DFT results

[r²SCAN + spin-orbit coupling] Ca3(AsO4)2 (space group C2/m): valence spin splitting = 0.00 meV, valence spin splitting coefficient α = 0.00 eV Å, conduction spin splitting = 0.00 meV, conduction spin splitting coefficient α = 0.00 eV Å
[HSE] LaBS3 (space group C2/m): calculated band gap = 2.85 eV; vs experiment: LaBS3 (Pna21): band gap = 2.9 eV (powder, diffuse reflectance)
[r²SCAN+rVV10] C7H3CdNO4 (space group P21/c): electron mass within layers = 9.8 m_e, electron density of states mass = 10 m_e, effective density of conduction states at 300 K = 8.1e+20 per cm³, distance to the next conduction band = 0.00 eV, hole mass = 5.8 m_e, hole mass within layers = 5.3 m_e
[r²SCAN] Hf3CoNi2Al3 (space group P-62m): electrons per atom (filled shells, Al 3p) = 2.4, band centre from the Fermi level (filled shells, Al 3p) = -3.14 eV
[r²SCAN] Na2Nb4O11 (space group R-3c): field gradient Vzz (Na) = 0.36 ×10²¹ V/m², field gradient's asymmetry (Na) = 0.00, quadrupole coupling size (Na) = 0.896 MHz, highest NQR line (Na) = 0.448 MHz
[r²SCAN] TlSr2SbO6 (space group P2_1/c): mean electron mass = 0.49 m_e
[r²SCAN] MgPdP (space group P-62m): nearest neighbours (Pd–P) = 2.48 Å, nearest neighbours (Mg–P) = 2.71 Å
[r²SCAN] Ba4Ag2Au (space group C2/m) (remark: metallic, and in good metals electrons carry most of the heat): bulk over shear modulus = 1.94, longitudinal sound speed = 2.35 km/s, transverse sound speed = 1.30 km/s, mean sound speed = 1.45 km/s, Debye temperature = 124 K, minimum lattice thermal conductivity = 0.23 W/(m K)
[r²SCAN] NaPaOS2 (space group Cmcm): hole mass (along c) = 0.31 m_e, hole mass (along a) = 1.6 m_e, hole mass (along b) = 8.4 m_e
[r²SCAN] Sr2IrAuAl4 (space group Amm2) (remark: metallic, and in good metals electrons carry most of the heat): bulk over shear modulus = 1.63, longitudinal sound speed = 4.23 km/s, transverse sound speed = 2.46 km/s, mean sound speed = 2.73 km/s, Debye temperature = 287 K, minimum lattice thermal conductivity = 0.64 W/(m K)
[r²SCAN+rVV10] Ba3Au4As4 (space group C2/m): energy of formation = -0.83 eV/atom
[r²SCAN+rVV10] Cs2Li2HfSe4 (space group C222): electron density of states mass = 0.98 m_e, effective density of conduction states at 300 K = 2.5e+19 per cm³, distance to the next conduction band = 0.29 eV, hole mass = 1.1 m_e, hole density of states mass = 1.1 m_e, effective density of valence states at 300 K = 2.8e+19 per cm³